Simulation summary

We ran GGA-PBEsol on monoclinic gallium(III) oxide and found that its calculated band gap is 1.98 eV. In experiments on it, the band gap is 4.6 eV (β).
When Pd2Si (space group P-62m) (at 7.5 GPa) is calculated with GGA-PBEsol, the volume is 13.4 Å³/atom. Experimentally, Pd2Si (P-62m) at ambient pressure has a volume of 13.94 Å³/atom (diffraction).
When orthorhombic nickel germanide (biaxially strained by +1.6% in the (001) plane, cell otherwise fixed) is calculated with GGA-PBEsol, the density of states within about 0.2 eV of the Fermi level is 0.297 states/eV per atom.
We ran SevenNet-l3i5 (machine-learned potential) on Pb3Ge5 (space group P3m1) (remark: doubtful: it relaxed to a cell whose proportions differ from the given one's by over 8%) and found that its lowest optical phonon at the zone centre (negative if imaginary) is 14.22 cm⁻¹.
We ran GW (G₀W₀@LDA) on zinc-blende CdTe (space group F-43m) and found that its calculated band gap is 1.15 eV. Experimentally, it has a band gap of 1.45 eV (bulk).
We ran GGA-PBE on Ni3Al4 (space group C2/m) (+2.4% biaxial strain in the (100) plane, other dimensions held) and found that its density of states within about 0.2 eV of the Fermi level is 0.513 states/eV per atom.
When silicon dioxide (space group Pna2_1) is calculated with HSE06, the calculated smallest direct gap is 7.513 eV. Experiment gives SiO2 (P42/mnm) an optical gap of 8.75 eV (single crystal, 290 K, optical absorption threshold).
When LaRu3Pb2 (space group P6/mmm) (at 6 GPa) is calculated with GGA-PBE, the magnetic moment is 0.11 μB/atom.